Calculated properties

When unstrained KTaO3 (Pm-3m) is measured, the smallest direct gap is 4.35 eV (single crystal, spectroscopic ellipsometry).
Q: What does GGA-PBE give for cubic perovskite potassium tantalate (+2% equibiaxial strain in (001), other strain components zero)?
A: The theoretical smallest direct gap is 2.623 eV.

Task: estimate the AM05 result for trigonal Al3PAsSb (P3m1) (+2.25% shear, axes [0001] and [11-20]).
Answer: theoretical smallest direct gap 0.654 eV

Task: estimate the HSEsol result for monoclinic aluminum niobate (C2/m).
Answer: theoretical smallest direct gap 5.279 eV

Task: estimate the HSE result for tetragonal Sr2ZnH6 (I4/mmm).
Answer: theoretical smallest direct gap 3.634 eV